First-principles data

| Compound | Symmetry | Case | Functional | Remark | Result | observed |
|---|---|---|---|---|---|---|
| Re₂Se₃S | - | nanosheet, +1.5% biaxial strain in its plane | DFT (PBE) | doubtful | conduction-band effective mass 0.96 m0 | - |
| Sn₃GeO₈ | R3̄, #148 | - | MACE-MPA-0 (machine-learned potential) | without LO-TO splitting | highest-frequency Γ mode without LO–TO splitting 637 1/cm | - |
| Cs4HfSnCl12 | R-3m | - | PET-OMat-S (machine-learned potential) | - | volume per atom 35 A^3/atom | - |
| CdSnO₂ | P2₁/m, #11 | at 8 GPa | r2SCAN meta-GGA | - | computed minimum direct band gap 0.835 eV | - |
| GaN | P6₃/mmc, #194 | - | rev-vdW-DF2 | - | volume per atom 16 A^3/atom | GaN (P63mc): volume = 11.52 Å³/atom (diffraction) |
| In₂SeS | R3m, #160 | +1.5% biaxial strain in the (0001) plane | PET-OMAD-S+D3(BJ) (machine-learned potential) | - | strain energy 3.347 meV per atom; mean in-plane stress σ_∥ (positive = tensile) 1.277 GPa | - |
| NbZrCN | P4/mmm, #123 | - | DFT (PBE) | - | volume per atom 12 A^3/atom | - |
| orthorhombic Ag₂SO₄ | Fddd, #70 | - | PBE+D3(BJ) | - | conduction-band effective mass 0.46 m0 | - |
| TiNbGa₂ | Pmmm, #47 | -0.75% biaxial strain in the (001) plane | DFT-LDA | - | cell parameter a 2.767 Å; unit-cell edge length b 3.891 Å; lattice parameter c 5.574 Å; mass per unit volume 7.754 g/cm^3; average distance from each atom to its closest neighbor 2.738 Å; min. Ga–1NN distance 2.719 Å | - |
| GeSc₂Se₂Te₂ | I4̄m2, #119 | - | SCAN | - | harmonic average of the effective mass of holes over crystal directions 0.383 m0 | - |
| TaP | P-6m2 | -2.25% biaxial strain in the (11-20) plane | PET-OMat-S (machine-learned potential) | - | volume per atom 16 A^3/atom | - |
| CdHfAs₂O₈ | I4̄m2, #119 | -2.4% biaxial strain in the (001) plane, other dimensions held | DFT (PBEsol) | - | mean in-plane stress σ_∥ (positive = tensile) -9.443 GPa | - |